Computed values

Calculations on the CP2V4(22-41) surface (P-62m, no. 189) with r2SCAN meta-GGA yield a specific surface energy of 2.25 J/m2.
With r²SCAN+rVV10, we obtain for TeZn (R-3, no. 148) an average volume per atom of 34.1 Å^3/atom. In the lab, TeZn (F-43m) shows a volume of 28.22 Å³/atom (diffraction).
Calculations on Mn3O10Si2 (Pnnm, no. 58) with r²SCAN+U yield a volumetric mass density of 4.88 g/cm^3 and an E_hull (compound itself excluded from the hull) of 81 meV/atom.
With r2SCAN meta-GGA, we obtain for Zr2WRe3 (P63/mmc) a volumetric mass density of 14.47 g/cm^3, an E_hull (compound itself excluded from the hull) of 9 meV/atom, a cohesion energy of 7.34 eV/atom and a D(E_F) of 0.87 per eV per atom.